According to DFT (PBEsol), TiW2Ru intermetallic (space group Immm) has a Poisson's ratio from the Hill-averaged bulk and shear moduli of 0.297, a polycrystalline P-wave velocity of 5.547 km/s, a speed of sound (shear waves, polycrystal) of 2.979 km/s and a Θ_D (elastic) of 401.6 K.
At the DFT (PBEsol) level, ullmannite-type IrSbSe shows a Poisson's ratio from the Hill-averaged bulk and shear moduli of 0.256, a polycrystalline P-wave velocity of 4.925 km/s, a speed of sound (shear waves, polycrystal) of 2.819 km/s and a Θ_D (elastic) of 345.1 K.
According to DFT (PBEsol), the hafnium tantalum silicide HfTaSi (space group Ima2) has a Poisson's ratio from the Hill-averaged bulk and shear moduli of 0.226, a polycrystalline P-wave velocity of 5.239 km/s, a speed of sound (shear waves, polycrystal) of 3.116 km/s and a Θ_D (elastic) of 400.6 K.
At the DFT (PBEsol) level, MoAgCu2 intermetallic (space group Pmm2) shows a Poisson's ratio from the Hill-averaged bulk and shear moduli of 0.398, a polycrystalline P-wave velocity of 4.773 km/s, a speed of sound (shear waves, polycrystal) of 1.964 km/s and a Θ_D (elastic) of 275.5 K.
At the DFT (r2SCAN) level, MgTe (space group F-43m) shows a Poisson's ratio from the Hill-averaged bulk and shear moduli of 0.338, a polycrystalline P-wave velocity of 3.873 km/s, a speed of sound (shear waves, polycrystal) of 1.918 km/s and a Θ_D (elastic) of 198.4 K.
According to PET-OMAD-S (machine-learned potential), Rh (space group Fm-3m) has a Poisson's ratio from the Hill-averaged bulk and shear moduli of 0.234, a polycrystalline P-wave velocity of 6.355 km/s, a speed of sound (shear waves, polycrystal) of 3.745 km/s and a Θ_D (elastic) of 519.2 K. In experiments on it, the Poisson's ratio is 0.26 (fcc, 298 K, annealed), the longitudinal speed of sound is 6190 m/s, or 6.19 km/s, the transverse speed of sound is 3.64 km/s (polycrystal) and the Debye temperature is 480 K (compiled low-temperature limit).
At the DFT (PBEsol) level, HfRuIrGa intermetallic (space group F-43m) shows a Poisson's ratio from the Hill-averaged bulk and shear moduli of 0.297, a polycrystalline P-wave velocity of 5.065 km/s, a speed of sound (shear waves, polycrystal) of 2.724 km/s and a Θ_D (elastic) of 366.7 K.
At the DFT (r2SCAN) level, A15 Cr3Pt (space group Pm-3n) shows a Poisson's ratio from the Hill-averaged bulk and shear moduli of 0.389, a polycrystalline P-wave velocity of 5.644 km/s, a speed of sound (shear waves, polycrystal) of 2.408 km/s and a Θ_D (elastic) of 349.9 K.
According to DFT (PBEsol), the tantalum molybdenum nitride TaMoN2 (space group Pmm2) has a Poisson's ratio from the Hill-averaged bulk and shear moduli of 0.265, a polycrystalline P-wave velocity of 7.195 km/s, a speed of sound (shear waves, polycrystal) of 4.067 km/s and a Θ_D (elastic) of 619.5 K.
According to DFT (PBEsol), VMo intermetallic (space group Imma) has a Poisson's ratio from the Hill-averaged bulk and shear moduli of 0.341, a polycrystalline P-wave velocity of 6.387 km/s, a speed of sound (shear waves, polycrystal) of 3.136 km/s and a Θ_D (elastic) of 434.4 K.
At the DFT-LDA level, BaCu2 (space group Fd-3m) shows a Poisson's ratio from the Hill-averaged bulk and shear moduli of 0.356, a polycrystalline P-wave velocity of 3.360 km/s, a speed of sound (shear waves, polycrystal) of 1.587 km/s and a Θ_D (elastic) of 198.8 K.
According to DFT (PBEsol), the rubidium barium phosphide RbBaP (space group F-43m) has a Poisson's ratio from the Hill-averaged bulk and shear moduli of 0.321, a polycrystalline P-wave velocity of 3.190 km/s, a speed of sound (shear waves, polycrystal) of 1.639 km/s and a Θ_D (elastic) of 163.1 K.
According to DFT (PBEsol), the magnesium scandium oxide MgSc3O (space group Pm-3m) has a Poisson's ratio from the Hill-averaged bulk and shear moduli of 0.207, a polycrystalline P-wave velocity of 7.362 km/s, a speed of sound (shear waves, polycrystal) of 4.475 km/s and a Θ_D (elastic) of 566.7 K.
At the GAM level, the titanium tin carbide Ti3SnC (space group Pm-3m) shows a Poisson's ratio from the Hill-averaged bulk and shear moduli of 0.394, a polycrystalline P-wave velocity of 5.696 km/s, a speed of sound (shear waves, polycrystal) of 2.380 km/s and a Θ_D (elastic) of 324.4 K.
According to DFT (PBEsol), W2RuPt intermetallic (space group Pmmm) has a Poisson's ratio from the Hill-averaged bulk and shear moduli of 0.283, a polycrystalline P-wave velocity of 5.396 km/s, a speed of sound (shear waves, polycrystal) of 2.969 km/s and a Θ_D (elastic) of 401.3 K.
At the DFT (PBEsol) level, ordered W0.5Mo0.5Ru (space group Pmmm) shows a Poisson's ratio from the Hill-averaged bulk and shear moduli of 0.312, a polycrystalline P-wave velocity of 5.992 km/s, a speed of sound (shear waves, polycrystal) of 3.130 km/s and a Θ_D (elastic) of 428.0 K.
At the DFT (PBEsol) level, half-Heusler LiZnAs (space group F-43m) shows a Poisson's ratio from the Hill-averaged bulk and shear moduli of 0.207, a polycrystalline P-wave velocity of 4.979 km/s, a speed of sound (shear waves, polycrystal) of 3.026 km/s and a Θ_D (elastic) of 387.5 K.
At the DFT (PBEsol) level, rock-salt SnTe (space group Fm-3m) shows a Poisson's ratio from the Hill-averaged bulk and shear moduli of 0.228, a polycrystalline P-wave velocity of 3.684 km/s, a speed of sound (shear waves, polycrystal) of 2.186 km/s and a Θ_D (elastic) of 229.5 K. In the lab, it shows a Poisson's ratio of 0.3 (ultrasonic pulse echo), a longitudinal speed of sound of 3005 m/s, a transverse speed of sound of 1838 m/s and a Debye temperature of 132 K (cubic).
According to DFT-LDA, HfTa3CN3 (space group Pm-3m) has a Poisson's ratio from the Hill-averaged bulk and shear moduli of 0.284, a polycrystalline P-wave velocity of 6.277 km/s, a speed of sound (shear waves, polycrystal) of 3.450 km/s and a Θ_D (elastic) of 520.6 K.
According to DFT (PBEsol), Pd7Hg intermetallic (space group Fm-3m) has a Poisson's ratio from the Hill-averaged bulk and shear moduli of 0.378, a polycrystalline P-wave velocity of 4.440 km/s, a speed of sound (shear waves, polycrystal) of 1.967 km/s and a Θ_D (elastic) of 267.4 K.
According to HSEsol, TiNi2 intermetallic (space group Fd-3m) has a Poisson's ratio from the Hill-averaged bulk and shear moduli of 0.328, a polycrystalline P-wave velocity of 6.566 km/s, a speed of sound (shear waves, polycrystal) of 3.322 km/s and a Θ_D (elastic) of 486.3 K.
At the DFT (PBEsol) level, ZnAl3 intermetallic (space group Cmmm) shows a Poisson's ratio from the Hill-averaged bulk and shear moduli of 0.329, a polycrystalline P-wave velocity of 5.700 km/s, a speed of sound (shear waves, polycrystal) of 2.876 km/s and a Θ_D (elastic) of 383.0 K.
According to DFT (PBEsol), MgYPd4 intermetallic (space group F-43m) has a Poisson's ratio from the Hill-averaged bulk and shear moduli of 0.326, a polycrystalline P-wave velocity of 4.927 km/s, a speed of sound (shear waves, polycrystal) of 2.501 km/s and a Θ_D (elastic) of 322.4 K.
According to DFT (PBEsol), CoCu2Al (space group Pmmm) has a Poisson's ratio from the Hill-averaged bulk and shear moduli of 0.303, a polycrystalline P-wave velocity of 6.081 km/s, a speed of sound (shear waves, polycrystal) of 3.235 km/s and a Θ_D (elastic) of 478.1 K.
At the DFT (PBEsol) level, Ag2InSn intermetallic (space group Amm2) shows a Poisson's ratio from the Hill-averaged bulk and shear moduli of 0.381, a polycrystalline P-wave velocity of 3.319 km/s, a speed of sound (shear waves, polycrystal) of 1.455 km/s and a Θ_D (elastic) of 177.6 K.
At the DFT (PBEsol) level, BaAlF6 (space group Fm-3m) shows a Poisson's ratio from the Hill-averaged bulk and shear moduli of 0.365.
At the DFT (PBEsol) level, Sr4In6O12Te (space group I-43m) shows a Poisson's ratio from the Hill-averaged bulk and shear moduli of 0.419, a polycrystalline P-wave velocity of 4.251 km/s, a speed of sound (shear waves, polycrystal) of 1.589 km/s and a Θ_D (elastic) of 188.5 K.
According to DFT (PBEsol), Zr6CuSn intermetallic (space group Pm-3) has a Poisson's ratio from the Hill-averaged bulk and shear moduli of 0.280, a polycrystalline P-wave velocity of 5.032 km/s, a speed of sound (shear waves, polycrystal) of 2.782 km/s and a Θ_D (elastic) of 337.5 K.
At the DFT (PBEsol) level, ZrCuGaAl intermetallic (space group Pmmm) shows a Poisson's ratio from the Hill-averaged bulk and shear moduli of 0.246, a polycrystalline P-wave velocity of 5.810 km/s, a speed of sound (shear waves, polycrystal) of 3.371 km/s and a Θ_D (elastic) of 444.0 K.
According to DFT (PBEsol), V6PtZn intermetallic (space group Pm-3) has a Poisson's ratio from the Hill-averaged bulk and shear moduli of 0.296, a polycrystalline P-wave velocity of 6.227 km/s, a speed of sound (shear waves, polycrystal) of 3.352 km/s and a Θ_D (elastic) of 471.1 K.
According to DFT (PBEsol), the yttrium indium oxide Y6In2O (space group Fm-3m) has a Poisson's ratio from the Hill-averaged bulk and shear moduli of 0.261, a polycrystalline P-wave velocity of 4.454 km/s, a speed of sound (shear waves, polycrystal) of 2.534 km/s and a Θ_D (elastic) of 289.7 K.
According to DFT (PBEsol), LaAuGa intermetallic (space group Imm2) has a Poisson's ratio from the Hill-averaged bulk and shear moduli of 0.311, a polycrystalline P-wave velocity of 3.608 km/s, a speed of sound (shear waves, polycrystal) of 1.890 km/s and a Θ_D (elastic) of 223.5 K.